DFT results

When α-germanium (001) (film thickness: 5.8 Å, termination: H) is calculated with HSE, the calculated band gap is 2.6 eV.
In the lab, bulk AlAs (F-43m) shows a band gap of 2.16 eV. When WZ aluminum arsenide (10-10) (7.0 Å slab) is calculated with HSE06@PBE, the calculated band gap is 2.3 eV.
We ran HSE on Sn2GeSeTe2 (11-20) (P3m1, #156) (6.5 Å slab) and found that its calculated band gap is 0.9 eV.
We ran HSE on W2CrN3 (P1, #1) and found that its calculated band gap is 0.0 eV.
In experiments on bulk Sc (P63/mmc), the band gap is 0 eV (a metal, no gap). We ran GGA-PBEsol on hcp scandium (0001) (10.2 Å slab) and found that its calculated band gap is 0.0 eV.
We ran GGA-PBE on a (010) surface slab of BeNi3Al2 (thickness ≈ 12 Å, indexed as {110} in the underlying cubic cell, In substituted for the outermost Al) and found that its calculated band gap is 0.0 eV.
In experiments on Bi2Se3 (R-3m), the band gap is 0.27 eV (tetradymite, 298 K). When rhombohedral bismuth selenide is calculated with PBE+D3, the calculated band gap is 0.1 eV.
Measurements on bulk Ge2SSe (alloy, Pnma) find a band gap of 1.28 eV (optical absorption). When a sheet of Ge2SSe (Pmc21) (2 layers) is calculated with GGA-PBEsol, the calculated band gap is 1.1 eV.
When bulk NiTe2 (P-3m1) is measured, the band gap is 0 eV (a metal, no gap). When 1T-nickel ditelluride (11-20) (3.9 Å slab) is calculated with GGA-PBE, the calculated band gap is 0.0 eV.
We ran r2SCAN+rVV10 on an atomically thin sheet of ordered AlTe0.5Se0.5 (R3m, #160) (2-layer-thick film) and found that its calculated band gap is 1.7 eV.
In the lab, bulk CdTe (zinc blende, F-43m) shows a band gap of 1.5 eV. When the (110) surface of zinc-blende CdTe (F-43m) (7.0 Å film) is calculated with RPBE, the calculated band gap is 1.6 eV.
We ran WC on YCd2 (11-20) (P6/mmm, #191) (12.4 Å slab) and found that its calculated band gap is 0.0 eV.
When Bi3SbS2TeSe3 (Cm, #8) is calculated with r2SCAN+rVV10, the calculated band gap is 0.5 eV.
When Cs2CaSnBr6 (P4/mmm, #123) is calculated with SCAN, the calculated band gap is 1.5 eV.
As measured, PbO (P4/nmm) has a band gap of 1.94 eV (an indirect gap, at 300 K, by optical absorption, on a single crystal). When litharge (lead(II) oxide) is calculated with r2SCAN+rVV10, the calculated band gap is 1.5 eV.
In experiments on bulk GaP0.2As0.8 (alloy, F-43m), the band gap is 1.65 eV (300 K, direct, electroreflectance). When the (11-20) surface of Ga5PAs4 (R3m) (6.0 Å film) is calculated with GGA-PBE, the calculated band gap is 0.4 eV.
When Ga2S2Se (010) (Cc, #9) (13.1 Å slab) is calculated with HSE06@PBE, the calculated band gap is 2.4 eV.
In the lab, bulk In0.5Ga0.5P (CuPt-ordered, R3m) shows a band gap of 1.8 eV (298 K, approximate, spontaneously ordered sample). When CuPt-type In0.5Ga0.5P (11-20) (4.0 Å slab) is calculated with LDA, the calculated band gap is 1.8 eV.
When MgCd3SSe3 (11-20) (R3m, #160) (6.4 Å slab) is calculated with GGA-PBEsol, the calculated band gap is 1.8 eV.
When Zn2SSe (P63mc) is calculated with PBE0@PBE, the calculated band gap is 3.4 eV.
When an atomically thin sheet of Sb3GaSeS3Te2 (Cm, #8) (2-layer-thick film) is calculated with r2SCAN+D4, the calculated band gap is 0.2 eV.
We ran LAK on InGaAlN3 (Cm, #8) and found that its calculated band gap is 1.9 eV.
We ran PW91 on BaCaF2Cl2 (Imma, #74) and found that its calculated band gap is 5.5 eV.
We ran PBE0@PBE on Al2Si2O7 (001) (C2/c, #15) (4.4 Å slab) and found that its calculated band gap is 6.3 eV.
When the (11-20) surface of In2GaAsSb2 (P3m1) (9.0 Å film) is calculated with LDA, the calculated band gap is 0.8 eV.
When Al2AsPO8 (I-4, #82) is calculated with GGA-PBE, the calculated band gap is 4.7 eV.
We ran vdW-DF-C09 on Sr2TiSnO6 (P4/mmm, #123) and found that its calculated band gap is 2.9 eV.
When a (111) surface slab of cobalt disilicide (CoSi2) (about 12 Å thick, with tantalum in place of the outermost silicon) is calculated with GGA-PBE, the calculated band gap is 0.0 eV.
When Mg5ZnO6 (010) (Cmmm, #65) (6.3 Å slab) is calculated with HSE, the calculated band gap is 3.8 eV.
We ran vdW-DF2 on an atomically thin sheet of AlGa3Te2Se2 and found that its calculated band gap is 1.5 eV.
When bulk HfS2 (CdI2-type layered hexagonal, P-3m1) is measured, the band gap is 2.01 eV (single crystal, 300 K, optical absorption). When a sheet of 1T-HfS2 (P-3m1) (3 layers) is calculated with HSE06@PBE, the calculated band gap is 2.0 eV.
We ran HSEsol on TlBiSeTe (R3m, #160) and found that its calculated band gap is 0.3 eV.